Ba6Si2O9S (space group Fm-3m, no. 225) by DFT-r2SCAN -> net spin moment 0.00 μB per atom
C2SF6 (space group P2_1/m, no. 11) by DD-r2SCANH -> minimum direct energy gap less the fundamental gap with the dielectric-dependent hybrid DD-r²SCANH 0.09 eV
titanium(IV) oxide (space group C2/m, no. 12) by DFT-HSE06 -> computed bandgap energy 4.09 eV [experiment: TiO2 (TiO2(B)): band gap 3.0 eV (n-type)]
CuNbSe2 (space group Pnnm), compare: mixture by RPBE against the same mixture relaxed again -> RPBE energy relative to the mixture of competing phases 69 meV/atom
Sn11SiO24 (space group Cmmm, no. 65) by DFT-HSE06 -> computed bandgap energy 2.92 eV
LiNi4CoO6 (space group C2/m) by r2SCAN+rVV10 -> K_0 201 GPa
SnTe (space group Pm-3m) by r2SCAN+rVV10 -> V/N 28.6 Å³/atom [experiment: SnTe (Fm-3m): volume 31.45 Å³/atom (diffraction)]
potassium vanadium oxide KV2O5 (space group C2/m, no. 12) by DFT-r2SCAN -> V/N 12.6 Å³/atom